Simulation summary

Calculations on a (1 0 0) slab of MgNiIn in No. 62 (4.3 Å film) with HSE06 (remark: doubtful) yield a density of states within about 0.2 eV of the Fermi level of 0.689 states/eV per atom.

Calculations on Ca₃Pt₄Ga₂ in No. 12 with PBEsol yield a shear modulus (Hill average) of 33.04 GPa, a Young's modulus (Hill average) of 88.06 GPa, a Poisson's ratio (Hill average) of 0.333, a longitudinal speed of sound in a polycrystal of 3.757 km/s, a transverse speed of sound in a polycrystal of 1.881 km/s and an elastic Debye temperature of 229.4 K.

Calculations on the neutral As vacancy (VAs) in La₈PtAs₃Te₄ in No. 166 (32-atom cell, from the pure elements) with PBEsol yield a defect formation energy of 3.9 eV.

With PBEsol, we obtain for Bi substituting for Pb (site 2 of 2) in Pb2TiSnO6 in R3 (1 in 8) a substitution energy of 1.4 eV.

Calculations on a (11-20) slab of Cd₄ZnSSe₄ in No. 160 (8.4 Å film) with HSE06 yield an electron affinity of 4.0 eV.

With LDA, we obtain for Ti₂MnTe₆ in No. 164 a density of states within about 0.4 eV of the Fermi level of 0.586 states/eV per atom, a spin polarisation near the Fermi level of 6.91 % and a largest spin moment on one atom of 3.518 μB.

With WC, we obtain for a (1 0 0) slab of Sc₄AsS₃ in No. 139 (5.2 Å film) a calculated band gap of 0.0 eV.

Calculations on S substituting for Br (4-fold site) in RbCu2Br3 in Cmcm (1 in 12) with HSE06 yield a substitution energy of 1.0 eV.

With PBEsol, we obtain for Mo at the Ru position (MoRu) (site 2 of 3) in Ru₅NiAl₆ in No. 123 (1 in 20) a density of states within about 0.4 eV of the Fermi level of 0.615 states/eV per atom.

With HSE06, we obtain for a neutral La-on-Ga antisite defect (LaGa) in LaScGa₂ in No. 123 (32-atom cell, from the pure elements) (remark: doubtful: it includes the strain energy of another functional's geometry) a defect formation energy of 2.1 eV.

With PBEsol, we obtain for La4Co3NiO10 in P-1 a volume of 12 Å³ per atom.

With HISS, we obtain for Pt₅NiGeSi₂ in No. 119 a density of states within about 0.2 eV of the Fermi level of 0.223 states/eV per atom.

With PET-OMat-S (machine-learned potential), we obtain for the neutral In vacancy (VIn) in Mg₇Au₂In in No. 139 (50-atom cell, from the pure elements) a defect formation energy of 1.3 eV.

With PET-OMat-S (machine-learned potential), we obtain for open-framework silicon (Si24) in No. 63 a bulk modulus of 75 GPa. In experiments on it, the bulk modulus is 91 GPa (powder, synchrotron X-ray diffraction in a diamond anvil cell).

Calculations on a (0 1 0) slab of WCoPt in No. 44 (9.2 Å film) with HSE06 yield a density of states within about 0.2 eV of the Fermi level of 0.496 states/eV per atom, a spin polarisation near the Fermi level of 2.14 % and a largest spin moment on one atom of 2.050 μB.

Calculations on the (110) surface of Co3Pt4Cu in P4/mmm (7.6 Å film) with PBEsol yield a net moment of 0.9 μB per atom.

With PET-OMAD-S (machine-learned potential), we obtain for BaMgPb in No. 129 a bulk modulus of 26 GPa.

Calculations on Sn at the Ga position (SnGa) in rock-salt gallium telluride in No. 225 (1 in 27) with r2SCAN yield a substitution energy of 0.3 eV.

With SOGGA, we obtain for CuAgSn₈ in No. 21 a volume of 24 Å³ per atom.

Calculations on SrCaW2O8 in P2 with LDA yield an energy of formation of -3.0 eV per atom.

Calculations on Ta2VFe3 in R-3m with r2SCAN+rVV10 (remark: doubtful) yield a density of states within about 0.4 eV of the Fermi level of 0.816 states/eV per atom, a spin polarisation near the Fermi level of 15.23 % and a largest spin moment on one atom of 2.269 μB.

Calculations on Na at the Pt position (NaPt) (next to 12 Pt) in Pt₇Cu in No. 225 (1 in 28) with PBEsol yield a density of states within about 0.4 eV of the Fermi level of 1.088 states/eV per atom.

With r2SCAN, we obtain for a (0 1 0) slab of YScO₄ in No. 8 (7.1 Å film) a calculated smallest direct gap of 3.401 eV.

With PET-OMat-S (machine-learned potential), we obtain for LiScPdGe in F-43m a volume of 16 Å³ per atom.